Simulation summary

With DFT-PBEsol, we obtain for Cu3Ni4(1 0 0) (#139) (slab thickness = 4.9 Å) a density of states N(E) averaged over approximately EF ± 0.2 eV of 1.345 states/eV per atom, a spin polarization near the Fermi level of -73.60 % and a maximum site-projected spin moment of 0.678 Bohr magnetons.
With DFT-PBEsol, we obtain for PdScMg2(1 1 0) (#216) (slab thickness = 7.1 Å) a density of states N(E) averaged over approximately EF ± 0.2 eV of 0.890 states/eV per atom.
With DFT-r2SCAN, we obtain for Sn2V(0001) (#181) (slab thickness = 7.3 Å) a density of states N(E) averaged over approximately EF ± 0.2 eV of 0.531 states/eV per atom, a spin polarization near the Fermi level of -33.68 % and a maximum site-projected spin moment of 2.713 Bohr magnetons.
Calculations on CoNi (C2/m) with DFT-PBEsol yield a density of states N(E) averaged over approximately EF ± 0.2 eV of 1.068 states/eV per atom, a ⟨vF⟩ of 2.779 10⁵ m/s, a spin polarization near the Fermi level of -71.53 % and a maximum site-projected spin moment of 1.641 Bohr magnetons. Experiment gives CoNi (alloy, Fm-3m) an ordered moment of 1.8 μB (for Co, neutron diffuse scattering).
Calculations on AgSrBa2(1 0 0) (#62) (slab thickness = 4.2 Å) with vdW-DF-cx yield a density of states N(E) averaged over approximately EF ± 0.2 eV of 1.031 states/eV per atom.
Calculations on Au2MgSrGe2(11-20) (#164) (slab thickness = 11.1 Å) with r2SCAN+SOC (remark: doubtful) yield a density of states N(E) averaged over approximately EF ± 0.2 eV of 0.440 states/eV per atom.
Calculations on CoIr2Sc3(0 1 0) (#65) (slab thickness = 20.1 Å) with DFT-r2SCAN yield a density of states N(E) averaged over approximately EF ± 0.2 eV of 0.424 states/eV per atom, a spin polarization near the Fermi level of -11.65 % and a maximum site-projected spin moment of 1.565 Bohr magnetons.
With DFT-r2SCAN, we obtain for MoW2Nb2(0 1 0) (#42) (slab thickness = 9.0 Å) a density of states N(E) averaged over approximately EF ± 0.2 eV of 0.723 states/eV per atom.
Calculations on Ga6Co5(0 0 1) (#71) (slab thickness = 6.0 Å) with DFT-r2SCAN yield a density of states N(E) averaged over approximately EF ± 0.2 eV of 0.615 states/eV per atom.
With DFT-PBEsol, we obtain for CuAg3(1 1 0) (#123) (slab thickness = 8.0 Å) (remark: doubtful) a density of states N(E) averaged over approximately EF ± 0.2 eV of 0.362 states/eV per atom.
Calculations on Ni2Se3 (#167) with DFT-HSE06 yield a density of states N(E) averaged over approximately EF ± 0.2 eV of 0.440 states/eV per atom.
With DFT-PBEsol, we obtain for ZrCrCN (#160) (remark: not the ground state) a density of states N(E) averaged over approximately EF ± 0.2 eV of 0.599 states/eV per atom, a ⟨vF⟩ of 2.946 10⁵ m/s, a spin polarization near the Fermi level of 52.41 %, a Hill-averaged shear modulus GH of 159.2 GPa, a Young's modulus (Voigt–Reuss–Hill average) of 389.4 GPa and an elastic tensor component C11 of 443.1 GPa.
With DFT-r2SCAN, we obtain for NiPd4Fe4(1 0 0) (#139) (slab thickness = 8.0 Å) a density of states N(E) averaged over approximately EF ± 0.2 eV of 0.791 states/eV per atom, a spin polarization near the Fermi level of -68.91 % and a maximum site-projected spin moment of 3.131 Bohr magnetons.
Calculations on Heusler YCu2In (Fm-3m) with r2SCAN+SOC yield a density of states N(E) averaged over approximately EF ± 0.2 eV of 0.332 states/eV per atom and a ⟨vF⟩ of 7.141 10⁵ m/s.
With r2SCAN-L, we obtain for RuCrTa6 (#139) a density of states N(E) averaged over approximately EF ± 0.2 eV of 0.649 states/eV per atom.
Calculations on the (110) surface of NiZnAl4 (I41/amd) (6.1 Å film) with DFT-HSE06 yield a density of states N(E) averaged over approximately EF ± 0.2 eV of 0.374 states/eV per atom.
Calculations on CuPt4(10-11) (#166) (slab thickness = 7.1 Å) with DFT-PBEsol yield a density of states N(E) averaged over approximately EF ± 0.2 eV of 1.518 states/eV per atom.
Calculations on AgPd3Te(0 1 0) (#11) (slab thickness = 7.1 Å) with r2SCAN+SOC yield a density of states N(E) averaged over approximately EF ± 0.2 eV of 0.505 states/eV per atom.
With GAM, we obtain for the (001) surface of ScTi3 (Pmmn) (15.7 Å film) a density of states N(E) averaged over approximately EF ± 0.2 eV of 1.429 states/eV per atom.
With rev-vdW-DF2, we obtain for a (010) slab of Y6N5F (~10 Å thick ({110} of the parent cubic lattice), outermost Y replaced by In) a density of states N(E) averaged over approximately EF ± 0.2 eV of 0.167 states/eV per atom.
With DFT-r2SCAN, we obtain for the (110) surface of Hf5Ru4Zn (P4/mmm) (9.1 Å film) a density of states N(E) averaged over approximately EF ± 0.2 eV of 0.672 states/eV per atom.
With DFT-r2SCAN, we obtain for a (11-20) slab of La3Ba (roughly 11 Å in thickness, outermost Ba sites occupied by Ca) a density of states N(E) averaged over approximately EF ± 0.2 eV of 1.542 states/eV per atom.
Calculations on PdIrSi2(0 1 0) (#11) (slab thickness = 5.3 Å) with DFT (LDA) yield a density of states N(E) averaged over approximately EF ± 0.2 eV of 0.376 states/eV per atom.
Calculations on SnCuPdSc (#216) with vdW-DF-cx yield a density of states N(E) averaged over approximately EF ± 0.2 eV of 0.372 states/eV per atom and a ⟨vF⟩ of 5.394 10⁵ m/s.